DFT results

crystal  space group  case  functional  remark  result  expt.
Ga$_{3}$AlN$_{2}$P$_{2}$  Cm, monoclinic  uniaxial strain ∥ [010]: -0.75%  SCAN  -  theoretical smallest direct gap 0.419 eV  -
Ti-Ir-Co-Al compound TiIrCoAl  F$\bar{4}$3m, cubic  -  PBEsol  -  density of states within about 0.2 eV of the Fermi level 0.386 states/eV per atom; mean Fermi velocity 3.369 10⁵ m/s; spin polarisation near the Fermi level 71.61 %; shear modulus (Hill average) 96.23 GPa; Young's modulus (Hill average) 251.8 GPa; elastic constant C11 302.6 GPa  -
Li3PSSe3  Cm  -  r2SCAN  doubtful  electron effective mass 1.11 electron masses  -
La$_{2}$Rh$_{2}$AlSi (lanthanum rhodium aluminum silicide)  P4mm, tetragonal  -  AM05  -  formation energy -0.85 eV per atom  -
Lu$_{4}$S$_{4}$TeSe  C2/m, monoclinic  -  r2SCAN+rVV10  doubtful: it includes the strain energy of another functional's geometry  formation energy -2.18 eV per atom  -
Zr$_{2}$InN (zirconium indium nitride)  R$\bar{3}$m, rhombohedral  -  r2SCAN-L  -  formation energy -1.13 eV per atom  -
Ti-Nb-V-Fe compound Ti$_{2}$NbV$_{2}$Fe  C2/m, monoclinic  biaxially strained by -3% in the (100) plane  r2SCAN  doubtful: the average over energy may be far from the value at the Fermi level itself, and can even change the other way  density of states within about 0.2 eV of the Fermi level 0.824 states/eV per atom  -
AsBr6Li2Rb  R-3, No. 148  -  GAM  -  mean electronic relative permittivity 3.483; long-wavelength refractive index (mean over directions) 1.866; birefringence (extraordinary less ordinary index) -0.251  -
Y$_{2}$Se$_{3}$ (yttrium selenide)  C2/m, monoclinic  -  WC  doubtful: it includes the strain energy of another functional's geometry  formation energy -1.90 eV per atom  -
In$_{4}$PN$_{3}$  P$\bar{4}$3m, cubic  -  r2SCAN  -  density 6.183 g/cm³; mean distance to the nearest neighbour 2.241 Å; lattice constant a 5.229 Å; mean distance from P to its 4 nearest neighbours 2.437 Å; mean distance from N to its 4 nearest neighbours 2.213 Å  -
Y$_{3}$ScS$_{4}$ (yttrium scandium sulfide)  Pm$\bar{3}$m, cubic  -  r2SCAN  -  density of states within about 0.4 eV of the Fermi level 0.453 states/eV per atom  -
SbGaSe$_{2}$Te  Cm, monoclinic  -  rev-vdW-DF2  doubtful: it includes the strain energy of another functional's geometry  formation energy -0.26 eV per atom  -
TaWV$_{2}$S$_{8}$ (tantalum tungsten vanadium sulfide)  P3m1, trigonal  -  rVV10  -  elastic constant C13 11.22 GPa; elastic constant C33 56.64 GPa; elastic constant C44 8.84 GPa; largest spin moment on one atom 0.836 μB; Poisson's ratio (Hill average) 0.275  -
Ti-In compound TiIn  Pmma, orthorhombic  -  optB88-vdW  -  density of states within about 0.4 eV of the Fermi level 1.131 states/eV per atom  -
Cu-Ir compound Cu$_{3}$Ir  I4/mmm, tetragonal  -  optB88-vdW  -  volume 12.7 Å³ per atom  -
Zn6S3Se2Te  P3m1  +1.5% biaxial strain in the (0001) plane  HSE06  without LO-TO splitting  highest zone-center phonon 326 cm⁻¹  -
beta-CoAl  -  -  MS-B86bl  -  volume 11.4 Å³ per atom  -
SrRu2Ga3  P6/mmm  -  PBEsol  -  lowest optical phonon at the zone centre (negative if imaginary) 70.40 cm⁻¹  -
ordered Sn$_{0.6}$Ge$_{0.4}$Te$_{2}$  P$\bar{3}$m1, trigonal  -  rVV10  -  density of states within about 0.4 eV of the Fermi level 0.660 states/eV per atom  -
Ba-Cd-In compound BaCdIn$_{3}$  I$\bar{4}$m2, tetragonal  uniaxial strain ∥ [100]: -1%  HSE06  -  density of states within about 0.2 eV of the Fermi level 0.260 states/eV per atom; energy relative to the unstrained cell 0.579 meV/atom; uniaxial stress, positive in tension -0.636 GPa  -
Ca2TaNbO7  Cm  -  r2SCAN  -  volume 16.0 Å³ per atom  -
SOBr2  P21/m  -  r2SCAN+D3(BJ)-ATM  -  theoretical band gap 2.65 eV  -
Ti-Ga compound Ti$_{3}$Ga  Pm$\bar{3}$m, cubic  -  PET-OMAD-S (machine-learned potential)  -  volume 15.6 Å³ per atom  Ti3Ga (P63/mmc): volume = 16.54 Å³/atom (diffraction)
KAsS$_{2}$  P$\bar{3}$m1, trigonal  -  M11-L  -  theoretical band gap 0.98 eV  -